At the PBE+D3 level, Hg3S2Se in C2 shows a calculated lowest direct bandgap of 0.867 eV.
According to HSE06, NaLi2Sc3N3Cl3 in Cm (+2.4% biaxial strain in the (010) plane, other dimensions held) has a calculated lowest direct bandgap of 4.796 eV.
At the HSE06@PBE level, LiAgP2S6 in C2 shows a calculated lowest direct bandgap of 2.678 eV.
At the LAK level, PNb2VO10 in Pm shows a calculated lowest direct bandgap of 1.401 eV.
According to HSE06@PBE, strontium lead zirconium oxide (Sr2PbZrO6) in Fm-3m has a calculated lowest direct bandgap of 4.433 eV.
At the PBE level, hafnium zirconium titanium oxide (HfZr2TiO8) in I-42m (+1.6% uniaxial strain along [001], other dimensions held) shows a calculated lowest direct bandgap of 3.591 eV.
At the PBE level, β-trisilicon tetranitride in P6_3/m (+1% uniaxial strain along [0001]) shows a calculated lowest direct bandgap of 4.302 eV. Experiment gives unstrained Si3N4 (cubic spinel, Fd-3m) a band gap of 4.8 eV (powder, soft X-ray absorption and emission spectroscopy).
According to HSE06, an isolated sheet of copper tungsten sulfide (+2% uniaxial strain in its plane, at right angles to a shortest lattice vector) has a calculated lowest direct bandgap of 2.913 eV.
According to HSE06, Ni2P2S3Se3 in R3 has a calculated lowest direct bandgap of 2.615 eV and a highest spin magnetic moment among all atomic sites of 1.469 Bohr magnetons.
At the HSE06@PBE level, ordered CdS0.5Se0.5 in P3m1 (+2.4% biaxial strain in the (10-10) plane) shows a calculated lowest direct bandgap of 1.208 eV.
At the r²SCAN level, yttrium scandium indium nitride (Y2ScIn3N6) in C2 (+2.4% uniaxial strain along [001], other dimensions held) shows a calculated lowest direct bandgap of 1.602 eV.
At the PBE level, lanthanum trifluoride in Pm-3m shows a calculated lowest direct bandgap of 6.924 eV. Measurements on LaF3 (P-3c1) find a band gap of 11.2 eV (at an unstated temperature).
According to HSE06, tin zinc zirconium oxide (SnZn3Zr4O12) in Im-3 (on the lattice of SnZn3Ti4O12) has a calculated lowest direct bandgap of 4.678 eV.
According to LAK, Heusler TiFe2Sn in Fm-3m (+0.5% biaxial strain in the (001) plane) has a calculated lowest direct bandgap of 0.753 eV.
At the PBE0@PBE level, ordered MoSe0.5Te1.5 in P3m1 (at 1 GPa) shows a calculated lowest direct bandgap of 2.067 eV.
At the PBE level, indium aluminum oxide (InAlO3) in R32 (-2.4% biaxial strain in the (10-10) plane) shows a calculated lowest direct bandgap of 2.733 eV.
According to HSE06@PBE, GeSn3O8 in Pmmm has a calculated lowest direct bandgap of 2.266 eV.
According to r²SCAN, cadmium diphosphide in I4_122 has a calculated lowest direct bandgap of 1.784 eV. As measured, CdP2 (P43212) has a band gap of 2.02 eV (single crystal, 293 K).
At the r²SCAN+D3(BJ)-ATM level, lanthanum bismuth aluminum oxide (LaBiAl2O6) in P4/mmm shows a calculated lowest direct bandgap of 3.807 eV.
At the r²SCAN level, ordered MgS0.5Se0.5 in P4/mmm (-1.5% uniaxial strain along [110]) shows a calculated lowest direct bandgap of 2.932 eV.
At the rSCAN level, wurtzite BeTe in P63mc shows a calculated lowest direct bandgap of 3.230 eV. Experiment gives BeTe (F-43m) a smallest direct gap of 4.1 eV (298 K).
According to HSE06, rock salt calcium sulphide has a calculated lowest direct bandgap of 4.531 eV. When it is measured, the smallest direct gap is 5.34 eV (NaCl type, single crystal, 2 K, direct gap at X point).
According to LDA, HfSSe in P3m1 has a calculated lowest direct bandgap of 1.428 eV.
At the PBE level, ordered AlP0.5Sb0.5 in P3m1 shows a calculated lowest direct bandgap of 0.201 eV.